{"formula": "ZnAlPS", "sg": "R3m", "case": "(11-20) surface, 5.7 Å film", "xc": "HISS", "calculated direct gap Eg,dir [eV]": 2.229}
{"formula": "orthorhombic BiAsS₃", "sg": "Pnma, #62", "xc": "HSE06 hybrid DFT", "calculated direct gap Eg,dir [eV]": 1.644}
{"formula": "monoclinic InSbSe", "sg": "Cm, #8", "xc": "HSE03", "calculated direct gap Eg,dir [eV]": 1.762}
{"formula": "WSb2S", "sg": "C2/m", "case": "(010) surface, 4.8 Å film", "xc": "HSE06 hybrid DFT", "calculated direct gap Eg,dir [eV]": 1.004}
{"formula": "CaCuSb", "sg": "P63/mmc", "case": "(11-20) surface, 6.6 Å film", "xc": "PBEsol+D3", "calculated direct gap Eg,dir [eV]": 0.453}
{"formula": "monoclinic YLiI₄", "sg": "P2/m, #10", "xc": "r2SCAN meta-GGA", "calculated direct gap Eg,dir [eV]": 2.622}
{"formula": "Ba2ZnBi2", "sg": "Ibam", "xc": "DFT-LDA", "remark": "doubtful: the gap is so narrow that the bands may be crossed or inverted", "calculated direct gap Eg,dir [eV]": 0.304}
{"formula": "MgB2C2", "sg": "Pnnm", "case": "(001) surface, 9.7 Å film", "xc": "r2SCAN+D3(BJ)", "calculated direct gap Eg,dir [eV]": 1.637}
{"formula": "monoclinic CrLa₂O₆", "sg": "C2/c, #15", "case": "(001) face, slab thickness = 8.0 Å", "measured": "bulk CrLa2O6 (C2/c): band gap = 2.39 eV (powder, diffuse reflectance absorption edge)", "xc": "HISS+SOC", "calculated direct gap Eg,dir [eV]": 4.121}
{"formula": "antifluorite dimagnesium germanide", "sg": "Fm3̄m, #225", "case": "(110) face, slab thickness = 6.7 Å", "measured": "bulk Mg2Ge (Fm-3m): smallest direct gap = 1.64 eV", "xc": "HSE06 hybrid DFT", "calculated direct gap Eg,dir [eV]": 0.193}
{"formula": "BaMgBiH", "sg": "P4/nmm", "xc": "DFT (PBEsol)", "calculated direct gap Eg,dir [eV]": 0.776}
{"formula": "hexagonal Na₃Sr₃Sb₂Bi", "sg": "P6̄2m, #189", "xc": "HSE06 hybrid DFT", "calculated direct gap Eg,dir [eV]": 1.194, "mh* (harmonic average over directions) [m_e]": 0.279}
{"formula": "orthorhombic ZnCdS₂", "sg": "Pna2₁, #33", "case": "(100) face, slab thickness = 10.2 Å", "xc": "HISS", "calculated direct gap Eg,dir [eV]": 3.291}
{"formula": "trigonal AlGeO₃", "sg": "P3̄1m, #162", "xc": "DFT-LDA", "calculated direct gap Eg,dir [eV]": 3.337}
{"formula": "monoclinic ThCsS₂F", "sg": "P2₁/m, #11", "case": "(010) face, slab thickness = 4.2 Å", "xc": "HSE06 hybrid DFT", "calculated direct gap Eg,dir [eV]": 3.663}
{"formula": "Cs2SeCl6", "sg": "Fm-3m", "xc": "optB88-vdW", "calculated direct gap Eg,dir [eV]": 2.836}
{"formula": "rhombohedral ZnSnF₆ (zinc hexafluorostannate)", "sg": "R3̄, #148", "case": "(101̄0) face, slab thickness = 7.6 Å", "xc": "r2SCAN meta-GGA", "calculated direct gap Eg,dir [eV]": 2.997}
{"formula": "monoclinic Zn₅SSe₂Te₂", "sg": "Cm, #8", "case": "(010) face, slab thickness = 4.1 Å", "xc": "HISS", "calculated direct gap Eg,dir [eV]": 3.773}
{"formula": "monoclinic SnPbSSe", "sg": "Cm, #8", "xc": "HISS", "calculated direct gap Eg,dir [eV]": 1.473}
{"formula": "trigonal Ce₂N₂Se", "sg": "P3̄m1, #164", "xc": "r2SCAN+D3(BJ)-ATM", "calculated direct gap Eg,dir [eV]": 1.190}
{"formula": "trigonal Zn₂Hg₂SeTe₃", "sg": "P3m1, #156", "xc": "HSE06 hybrid DFT", "calculated direct gap Eg,dir [eV]": 0.318, "mh* (harmonic average over directions) [m_e]": 0.148}
{"formula": "triclinic ScSe₂", "sg": "P1̄, #2", "case": "2D slab, 1-layer slab", "xc": "HSE06+D3", "calculated direct gap Eg,dir [eV]": 2.970}
{"formula": "tetragonal Li₂RbF₃", "sg": "I4/mmm, #139", "xc": "DFT (PBEsol)", "calculated direct gap Eg,dir [eV]": 7.285}
{"formula": "BeGeN2", "sg": "Pna21", "case": "(100) surface, 5.1 Å film", "measured": "bulk BeGeN2 (Pmc21): band gap = 4.9 eV (powder, diffuse reflectance)", "xc": "HSE06 hybrid DFT", "calculated direct gap Eg,dir [eV]": 3.340}